Calculated properties

SrMn9Ge2 (strontium manganese germanide) (I41/amd) was studied in PBE, where its highest spin magnetic moment among all atomic sites equals 2.770 μ_B.

ordered In0.5Ga0.5Sb (P3m1) was studied in PBEsol (remark: doubtful), where its Voigt–Reuss–Hill shear modulus equals 22.78 GPa, its Hill-averaged Young's modulus equals 58.86 GPa, its elastic modulus C11 equals 77.48 GPa, its elastic modulus C12 equals 35.75 GPa, its elastic modulus C13 equals 25.07 GPa and its elastic modulus C33 equals 98.62 GPa.

Within MACE-MPA-0 (machine-learned potential), NaMoS3 (sodium molybdenum sulfide) (Pm-3m) (remark: without LO-TO splitting) is found to have an ω_max(Γ) of 328 cm^-1.

Within PBE+D3(BJ), MoSeTe (P-3m1) (+1% biaxial strain in the (0001) plane) is found to have a theoretical minimum direct band gap of 1.193 eV.

Within HSEsol, Ga3Al3N5P (P3m1) is found to have a theoretical energy band gap of 0.00 eV.

ZrTa2N3 (C2/m) (at 10 GPa) was studied in r2SCAN, where its average DOS within approximately ±0.4 eV of the Fermi level equals 0.361 states/eV per atom.

Ag2ZnGeS4 (I-4) (+0.75% biaxial strain in the (001) plane) was studied in PET-OMat-S (machine-learned potential), where its atomic volume equals 22.1 A^3/atom.

Within RPBE, NbMoN2 (niobium molybdenum nitride) (P63/mmc) (+3% biaxial strain in the (0001) plane) is found to have an average DOS within approximately ±0.2 eV of the Fermi level of 0.378 states/eV per atom.

Within MACE-MPA-0 (machine-learned potential), ZrTaSi2 (zirconium tantalum silicide) (Pmmm) is found to have a minimum optical phonon frequency ω_min at the Γ point (imaginary modes negative) of -107.1 cm^-1.

Zn2GaSc3O8 (zinc gallium scandium oxide) (R-3m) was studied in MACE-MPA-0 (machine-learned potential), where its minimum optical phonon frequency ω_min at the Γ point (imaginary modes negative) equals 100.5 cm^-1.

CaGaGeH (P3m1) was studied in PBE, where its atomic volume equals 18.1 A^3/atom. In experiments on it, the volume is 17.90 Å³/atom (diffraction).

Within PBEsol, ordered Nb0.5Ta0.5Si (Pmm2) is found to have a cell parameter a of 3.237 Å, a b of 3.978 Å, a c of 4.857 Å, a theoretical density of 8.762 g/cm3, a mean nearest-neighbour distance of 2.645 Å and a minimum first-shell coordination distance d_min of Ta of 2.645 Å.

Hf2TiNbN4 (hafnium titanium niobium nitride) (R3m) was studied in PET-OMAD-S (machine-learned potential), where its atomic volume equals 10.6 A^3/atom.

Within WC, zincblende gallium phosphide is found to have a theoretical minimum direct band gap of 1.709 eV. Experimentally, it has a smallest direct gap of 2.77 eV (E0 transition).

CuAu-I Ga0.5Al0.5As (+1% uniaxial strain along [001]) was studied in PET-OMat-S (machine-learned potential), where its strain energy equals 0.491 meV atom⁻¹ and its applied uniaxial stress (σ > 0 for tension) equals 0.704 GPa.

Within AM05, AgAu3O2 (silver gold oxide) (R-3m) is found to have a minimum optical phonon frequency ω_min at the Γ point (imaginary modes negative) of 66.07 cm^-1.